Computed values

According to HSEsol, a two-dimensional crystal of ordered PbS0.5Se0.5 has a calculated minimum direct energy gap of 1.825 eV.

According to PBEsol+D3, ordered CdSe0.8Te0.2 (R3m) (remark: doubtful: the gap is so narrow that the bands may be crossed or inverted) has a calculated minimum direct energy gap of 0.018 eV. In experiments on CdSe0.8Te0.2 (alloy, P63mc), the band gap is 1.56 eV (film, optical absorption).

According to HSE06+D3(BJ), C17H10N5O8Se4 (P-1) (using the C17H10N5O8S4 cell parameters) has a calculated minimum direct energy gap of 1.121 eV and an orientationally averaged effective hole mass (harmonic average) of 1.832 m_0.

At the GW (G0W0@r2SCAN) level, MgGa2S2Se2 (P1) shows a calculated minimum direct energy gap of 3.795 eV.

According to SCAN, the lead cadmium tin telluride Pb3CdSnTe5 (R3m) (+1.6% equibiaxial strain in (0001), other strain components zero) has a calculated minimum direct energy gap of 0.759 eV.

According to r2SCAN+D3(BJ)-ATM, C10H8BCl2N2 (P-1) (remark: doubtful: the gap is so narrow that the bands may be crossed or inverted) has a calculated minimum direct energy gap of 0.197 eV.

At the r2SCAN level, ordered Ga0.625Al0.375Te0.125Se0.875 (P3m1) (at 3 gigapascals) shows a calculated minimum direct energy gap of 1.183 eV.

At the PBEsol level, ordered Mg0.4Hg0.4Zn0.2Te (I-4m2) (ε_biax = +1% in the (001) plane) shows a calculated minimum direct energy gap of 0.510 eV.

At the HSE06 level, LiLa2NbO6 (P21/c) (+2.4% biaxial strain in the (001) plane) shows a calculated minimum direct energy gap of 5.189 eV, a strain-induced change in total energy of 6.131 meV per atom and an average in-plane stress (tensile positive) of 3.272 GPa.

At the DSH level, C14H8ClNO2 (P212121) (at 4.5 GPa) shows a calculated minimum direct energy gap of 3.443 eV.

According to PBEsol, ordered BeZnS0.5Te1.5 (R3m) has a calculated minimum direct energy gap of 0.737 eV.

At the rev-vdW-DF2 level, C5H13N3O3 (P-1) (-1% biaxial strain in the (001) plane) shows a calculated minimum direct energy gap of 3.773 eV.

At the mBEEF level, delafossite ScAgO2 (R-3m) shows a calculated minimum direct energy gap of 3.282 eV.

At the HSE06 level, Sr4Zr3O10 (I4/mmm) (+3% uniaxial strain along [100]) shows a calculated minimum direct energy gap of 5.028 eV, a strain-induced change in total energy of 9.895 meV per atom and an applied uniaxial stress (σ > 0 for tension) of 7.077 GPa.

At the PBEsol level, CsTaAs2O8 (C2/m) (ε_biax = -0.5% in the (010) plane) shows a calculated minimum direct energy gap of 2.998 eV.

At the RS-DDH level, BaSr3O8 (Fmmm) (-3% uniaxial strain along [001]) shows a calculated minimum direct energy gap of 5.369 eV.

At the DD-RSH-CAM level, BaNbSbO6 (P312) shows a calculated minimum direct energy gap of 5.576 eV and a median of the optical transition energies of 11.75 eV.

At the DD-RSH-CAM+SOC level, Al2B4SbPAs4 (Cm) shows a calculated minimum direct energy gap of 0.888 eV.

At the PBEsol level, LiCdBN2 (I-4m2) (using the LiMgBN2 cell parameters) shows a calculated minimum direct energy gap of 2.488 eV.

According to HSE06, Ga4Al2PSb5 (P3m1) has a calculated minimum direct energy gap of 0.466 eV.

At the PBEsol level, the lead strontium zirconium oxide PbSrZr2O6 (P4/mmm) (at 6 gigapascals) shows a calculated minimum direct energy gap of 3.192 eV.

At the v2-sregTM level, Na2LiCoH6 (Fm-3m) shows a calculated minimum direct energy gap of 2.316 eV.

At the OFR2 level, TiPdGe (F-43m) shows a calculated minimum direct energy gap of 1.543 eV.

At the DD-r2SCANH level, C29H23OP (Cc) (at 1 gigapascals) shows a calculated minimum direct energy gap of 5.795 eV.

According to MVS, Au2CdSiS3Te (Cm) has a calculated minimum direct energy gap of 1.340 eV.

According to HSE06, PbB2ZrO6 (R-3) (at 12 gigapascals) has a calculated minimum direct energy gap of 5.318 eV.

According to GW (G0W0@PBE), ordered Sr0.75Ca0.25Se (Pm-3m) (strained +3.38% in shear between [110] and [001]) has a calculated minimum direct energy gap of 3.354 eV.

According to r2SCAN0, chalcopyrite CuInTe2 (-2.25% strain applied along the [001] axis) has a calculated minimum direct energy gap of 1.840 eV. When unstrained CuInTe2 (I-42d) is measured, the band gap is 1.06 eV.

According to r2SCANh, the titanium iridium rhodium arsenide Ti4IrRh3As4 (P-43m) has a calculated minimum direct energy gap of 1.716 eV.

According to RS-DDH, C5H4F2OS2 (C2/c) (ε_biax = +1% in the (100) plane) has a calculated minimum direct energy gap of 6.408 eV.

According to HSE06, the sodium barium lanthanum bromide NaBaLaBr6 (P3) has a calculated minimum direct energy gap of 5.194 eV.

At the evGW0@PBEsol level, epsilon-Bi2O3 (Pccn) (+2% uniaxial strain along [100]) shows a calculated minimum direct energy gap of 3.178 eV and a median of the optical transition energies of 6.990 eV. Measurements on unstrained Bi2O3 (β, tetragonal, P-421c) find a band gap of 2.58 eV.